Calculations on monoclinic ordered PdNi3Ge0.5Si3.5 (Pm, No. 6) (under uniaxial strain of -1.5% in the [010] direction) with GGA-PBEsol yield a lattice parameter along the a axis of 7.790 Å, a lattice constant b of 3.334 Å, a c of 7.833 Å, a mass per unit volume of 6.834 g/cm³, an average nearest-neighbour interatomic distance of 2.306 Å and a shortest Ni nearest-neighbour distance of 2.240 Å.
With GGA-PBEsol, we obtain for NbVNi6 (C2/m) (+1% uniaxial strain along [001]) a lattice parameter along the a axis of 8.071 Å, a lattice constant b of 3.518 Å, a c of 7.136 Å, a mass per unit volume of 9.057 g/cm³, an average nearest-neighbour interatomic distance of 2.478 Å and a shortest Nb nearest-neighbour distance of 2.540 Å.
With r²SCAN, we obtain for trigonal Nb2O9Sr4 (P-3m1, No. 164) a lattice parameter along the a axis of 5.781 Å, a c of 7.968 Å, a mass per unit volume of 4.898 g/cm³ and an average nearest-neighbour interatomic distance of 2.124 Å.
With GGA-PBE, we obtain for a sheet of Ge2PBr a lattice parameter along the a axis of 3.780 Å, a lattice constant b of 4.611 Å, an average nearest-neighbour interatomic distance of 2.505 Å, a distance between the outermost atomic planes of 8.652 Å, a shortest P nearest-neighbour distance of 2.422 Å and a first-shell P bond distance (max.) of 2.492 Å.
Calculations on orthorhombic GdLaLi2Si3 (Cmcm, No. 63) with PBE+U yield a lattice parameter along the a axis of 4.427 Å, a lattice constant b of 18.58 Å and a c of 6.741 Å.
Calculations on SnSiGeC (R3m) with GGA-PBE yield a lattice parameter along the a axis of 3.772 Å, a c of 18.56 Å, a mass per unit volume of 5.041 g/cm³ and an average nearest-neighbour interatomic distance of 2.112 Å.
Calculations on HfGeTi2O8 (P2) (+2.4% biaxial strain in the (001) plane) with r²SCAN yield a lattice parameter along the a axis of 5.498 Å, a lattice constant b of 5.503 Å, a c of 5.506 Å, a mass per unit volume of 5.453 g/cm³, an average nearest-neighbour interatomic distance of 1.938 Å and a shortest Ge nearest-neighbour distance of 1.879 Å.
Calculations on monoclinic BaS2Sn (P2_1/c, No. 14) with DFT-LDA yield a lattice parameter along the a axis of 5.994 Å, a lattice constant b of 11.87 Å, a c of 6.144 Å, a mass per unit volume of 4.907 g/cm³, an average nearest-neighbour interatomic distance of 2.666 Å and a conventional unit-cell parameter β of 97.59 °. As measured, BaS2Sn (P21/c) has a = 6.092, b = 12.162, c = 6.246 Å (monoclinic, P21/c setting, powder XRD, on the paper's own axes) and a density of 4.65 g/cm³ (monoclinic, calculated from X-ray cell).
Calculations on hexagonal S2SbSe2Ta (P-6m2, No. 187) (under uniaxial strain of +1% in the [11-20] direction) with PBE+D3(BJ) yield a lattice parameter along the a axis of 3.489 Å, a c of 12.39 Å, a mass per unit volume of 6.628 g/cm³, an average nearest-neighbour interatomic distance of 2.627 Å, a shortest S nearest-neighbour distance of 2.647 Å and a first-shell S bond distance (max.) of 2.657 Å.
With GGA-PBEsol, we obtain for tetragonal ordered In0.5Ga0.25Al0.25N (I-4, No. 82) (under biaxial strain of +1.5% in the (001) plane) a lattice parameter along the a axis of 4.803 Å, a c of 9.099 Å, a mass per unit volume of 6.050 g/cm³, an average nearest-neighbour interatomic distance of 1.978 Å, a shortest Al nearest-neighbour distance of 1.905 Å and a first-shell Al bond distance (max.) of 1.905 Å.
With r²SCAN, we obtain for hcp Ru (P63/mmc) a lattice parameter along the a axis of 2.709 Å, a c of 4.264 Å, a mass per unit volume of 12.39 g/cm³, an average nearest-neighbour interatomic distance of 2.644 Å, a shortest Ru nearest-neighbour distance of 2.644 Å and a first-shell Ru bond distance (max.) of 2.709 Å. In the lab, it shows a = 2.704, c = 4.282 Å (hcp, 298 K) and a density of 12.45 g/cm³ (cph, 293 K).
Calculations on tetragonal BrFNa (I4/mmm, No. 139) (at 3 GPa) with DFT-LDA yield a lattice parameter along the a axis of 3.319 Å, a c of 18.06 Å, a mass per unit volume of 4.070 g/cm³, an average nearest-neighbour interatomic distance of 2.232 Å, a shortest Br nearest-neighbour distance of 2.329 Å and a first-shell Br bond distance (max.) of 2.377 Å.
With GGA-PBE, we obtain for ScAlO3 (C2/m) (-1.5% biaxial strain in the (001) plane) a lattice parameter along the a axis of 10.86 Å, a lattice constant b of 2.980 Å, a c of 6.671 Å, a mass per unit volume of 3.809 g/cm³, an average nearest-neighbour interatomic distance of 1.918 Å and a shortest Al nearest-neighbour distance of 1.799 Å. Measurements on unstrained ScAlO3 (perovskite, Pnma) find a density of 4.28 g/cm³.
With GGA-PBEsol, we obtain for orthorhombic O5Ta2 (Pmm2, No. 25) (under uniaxial strain of +3% in the [010] direction) a lattice parameter along the a axis of 3.838 Å, a lattice constant b of 7.529 Å, a c of 6.112 Å, a mass per unit volume of 8.308 g/cm³, an average nearest-neighbour interatomic distance of 1.939 Å and a shortest O nearest-neighbour distance of 1.920 Å. In the lab, unstrained O5Ta2 (phase not stated) shows a density of 8.311 g/cm³.
Calculations on tetragonal Ca2CoPd2Sb4 (I4/mmm, No. 139) with GGA-PBE yield a lattice parameter along the a axis of 4.466 Å and a c of 41.53 Å.
Calculations on Sr2SbVO6 (Pm) (+2% uniaxial strain along [100]) with GGA-PBE yield a lattice parameter along the a axis of 3.961 Å, a lattice constant b of 6.112 Å, a c of 7.052 Å, a mass per unit volume of 4.494 g/cm³, an average nearest-neighbour interatomic distance of 1.998 Å and a shortest Sr nearest-neighbour distance of 2.546 Å.
Calculations on anhydrite II (CaO4S) with GGA-PBEsol yield a lattice parameter along the a axis of 6.994 Å, a lattice constant b of 6.183 Å, a c of 7.003 Å, a mass per unit volume of 2.986 g/cm³, an average nearest-neighbour interatomic distance of 1.627 Å and a shortest S nearest-neighbour distance of 1.484 Å. Experimentally, it has a = 6.998, b = 6.245, c = 7.006 Å (diffraction, on the paper's own axes) and a density of 2.963 g/cm³ (anhydrite, 299 K).
With GGA-PBEsol, we obtain for monoclinic GeO12Si4Sn (C2, No. 5) (at 4 GPa) a lattice parameter along the a axis of 8.534 Å, a lattice constant b of 4.700 Å, a c of 11.00 Å, a mass per unit volume of 3.731 g/cm³, an average nearest-neighbour interatomic distance of 1.647 Å and a shortest Si nearest-neighbour distance of 1.617 Å.
Calculations on orthorhombic BiO4P (Cmcm, No. 63) (at 3 GPa) with GGA-PBEsol yield a lattice parameter along the a axis of 6.934 Å, a lattice constant b of 6.279 Å, a c of 7.106 Å, a mass per unit volume of 6.526 g/cm³, an average nearest-neighbour interatomic distance of 1.683 Å and a shortest P nearest-neighbour distance of 1.542 Å. Experimentally, BiO4P (P21/m) at ambient pressure has a density of 6.323 g/cm³.
Calculations on tetragonal ordered PbHf0.5Ti0.5O3 (P4mm, No. 99) with GGA-PBE yield a lattice parameter along the a axis of 4.029 Å, a c of 8.514 Å, a mass per unit volume of 8.853 g/cm³, an average nearest-neighbour interatomic distance of 2.078 Å, a shortest Hf nearest-neighbour distance of 1.959 Å and a first-shell Hf bond distance (max.) of 2.059 Å.
Calculations on orthorhombic InN4Sc2Y (Pmm2, No. 25) (under biaxial strain of -2% in the (001) plane) with GGA-PBEsol yield a lattice parameter along the a axis of 3.204 Å, a lattice constant b of 4.535 Å, a c of 6.605 Å, a mass per unit volume of 6.049 g/cm³, an average nearest-neighbour interatomic distance of 2.238 Å and a shortest Y nearest-neighbour distance of 2.272 Å.
Calculations on monoclinic As2HKO6 (P2_1/c, No. 14) with GGA-PBE yield a lattice parameter along the a axis of 6.227 Å, a lattice constant b of 9.824 Å, a c of 9.356 Å, a mass per unit volume of 3.334 g/cm³, an average nearest-neighbour interatomic distance of 1.701 Å and a conventional unit-cell parameter β of 95.46 °.
With GGA-PBE, we obtain for Ru4Pd3 (R3) (at 10 GPa) a lattice parameter along the a axis of 7.121 Å, a c of 6.616 Å, a mass per unit volume of 12.41 g/cm³, an average nearest-neighbour interatomic distance of 2.630 Å and a ⟨d_NN⟩ (Pd site, 12-fold coordination) of 2.704 Å.
Calculations on tetragonal ordered RbCl0.8I0.2 (P4/mmm, No. 123) (at 1.5 GPa) with GGA-PBE yield a lattice parameter along the a axis of 9.316 Å, a c of 4.100 Å, a mass per unit volume of 3.248 g/cm³, an average nearest-neighbour interatomic distance of 3.304 Å, a shortest Cl nearest-neighbour distance of 3.246 Å and a first-shell Cl bond distance (max.) of 4.100 Å.
With r²SCAN, we obtain for hexagonal Au3Cu3Sn2 (P-6m2, No. 187) a lattice parameter along the a axis of 6.124 Å, a c of 4.185 Å, a mass per unit volume of 12.45 g/cm³, an average nearest-neighbour interatomic distance of 2.726 Å, a shortest Cu nearest-neighbour distance of 2.710 Å and a first-shell Cu bond distance (max.) of 3.096 Å.
With GGA-PBEsol, we obtain for orthorhombic Ge2N2O (Cmc2_1, No. 36) (at 4 GPa) a lattice parameter along the a axis of 9.193 Å, a lattice constant b of 5.653 Å, a c of 5.060 Å, a mass per unit volume of 4.781 g/cm³, an average nearest-neighbour interatomic distance of 1.785 Å and a ⟨d_NN⟩ (Ge site, 4-fold coordination) of 1.809 Å. In the lab, Ge2N2O (Cmc21) shows a = 9.312, b = 5.755, c = 5.105 Å (diffraction, on the paper's own axes).
With GGA-PBE, we obtain for hexagonal CaClF (P6_3/mmc, No. 194) (under biaxial strain of +2% in the (11-20) plane) a lattice parameter along the a axis of 3.966 Å, a c of 8.582 Å, a mass per unit volume of 2.743 g/cm³, an average nearest-neighbour interatomic distance of 2.531 Å, a shortest Cl nearest-neighbour distance of 3.067 Å and a first-shell Cl bond distance (max.) of 3.232 Å.
With GGA-PBEsol, we obtain for InGaAlAs3 (P3m1) a lattice parameter along the a axis of 4.106 Å, a c of 10.09 Å, a mass per unit volume of 4.918 g/cm³ and an average nearest-neighbour interatomic distance of 2.481 Å.
Calculations on rammelsbergite (As2Ni) (under biaxial strain of +1.6% in the (001) plane) with r²SCAN yield a lattice parameter along the a axis of 4.824 Å, a lattice constant b of 5.862 Å, a c of 3.503 Å, a mass per unit volume of 6.991 g/cm³, an average nearest-neighbour interatomic distance of 2.376 Å and a shortest As nearest-neighbour distance of 2.376 Å. When As2Ni (oP6, Pnnm) is measured, a = 4.79 Å (on the paper's own axes). When unstrained As2Ni (marcasite, Pnnm) is measured, the density is 7.09 g/cm³ (from X-ray cell).
With GGA-PBEsol, we obtain for trigonal ordered ZnS0.875Se0.125 (P3m1, No. 156) (at 15 GPa) a lattice parameter along the a axis of 3.633 Å, a c of 23.82 Å, a mass per unit volume of 5.040 g/cm³, an average nearest-neighbour interatomic distance of 2.220 Å, a shortest Se nearest-neighbour distance of 2.295 Å and a first-shell Se bond distance (max.) of 2.316 Å.
With r²SCAN, we obtain for rhombohedral CNZr3 (R-3, No. 148) (under uniaxial strain of -1.6% in the [0001] direction) a lattice parameter along the a axis of 5.719 Å, a c of 15.72 Å, a mass per unit volume of 6.707 g/cm³, an average nearest-neighbour interatomic distance of 2.280 Å, a shortest N nearest-neighbour distance of 2.279 Å and a first-shell N bond distance (max.) of 2.320 Å.
Calculations on orthorhombic ordered Hf0.75Ti0.25O2 (Pmm2, No. 25) with GGA-PBE yield a lattice parameter along the a axis of 3.531 Å, a lattice constant b of 7.133 Å, a c of 5.258 Å, a mass per unit volume of 8.920 g/cm³ and an average nearest-neighbour interatomic distance of 1.997 Å.